DFT results

With DFT (r2SCAN), we obtain for CeS2 [Fm-3m] a volume of 23.4 A^3/atom. Experimentally, CeS2 (Pnma) has a volume of 22.42 Å³/atom (diffraction). With rigid-ion Morse (force field), we obtain for TiO2-II [Pbcn] a volume of 10.4 A^3/atom. Experimentally, TiO2 (P42/mnm) has a volume of 10.39 Å³/atom (300 K, diffraction). Calculations on monoclinic Ba2SrMgSe2S2 [Pm] (1/1 SL) with hybrid DFT (HSE06) yield a volume of 29.1 A^3/atom. With GFN1-xTB (tight binding), we obtain for PbSiGe6C2 [Imm2] (1 + 1 superlattice) (remark: doubtful: it relaxed to a cell whose proportions differ from the given one's by over 8%) a volume of 18.6 A^3/atom. Calculations on orthorhombic Sc6Ru4FeCo [Pmmm] (1/1 SL) with DFT (r2SCAN) (remark: doubtful) yield a volume of 16.3 A^3/atom. Calculations on tetragonal ordered Sn0.5Ge0.5Se2 [I-4] (3/3 SL) with DFT (PBEsol) yield a volume of 28.7 A^3/atom. With DFT (PBEsol), we obtain for SrGeO3 [Pm-3m] a volume of 11.0 A^3/atom. As measured, SrGeO3 (C2/c) has a volume of 15.91 Å³/atom (293 K, diffraction). With Stillinger-Weber (force field), we obtain for ZnCd5S2Te4 [P3m1] a volume of 29.8 A^3/atom. Calculations on SrCo2Ga2 [Fddd] with DFT (r2SCAN) yield a volume of 18.2 A^3/atom. With PET-OMat-S (machine-learned potential), we obtain for orthorhombic ordered Cs0.5Rb1.5PtBi2 [Amm2] a volume of 40.8 A^3/atom. With hybrid DFT (HSE06), we obtain for tetragonal LaWN2 [P4/mmm] a volume of 14.2 A^3/atom. With DFT (r2SCAN), we obtain for YCu2Ni2In [P-4m2] (2 + 2 superlattice) a volume of 14.9 A^3/atom. Calculations on tetragonal GaVO4 [I-4] with DFT (PBEsol) yield a volume of 20.4 A^3/atom. With N12, we obtain for Y2Si3Ge3 [Amm2] (1 + 1 superlattice) a volume of 18.4 A^3/atom. Calculations on orthorhombic ordered ZnTe0.25S0.25Se0.5 [P2221] (2/2 SL) with Stillinger-Weber (force field) yield a volume of 23.5 A^3/atom. With DFT (PBEsol), we obtain for monoclinic LiSeAsS [Pm] a volume of 19.7 A^3/atom.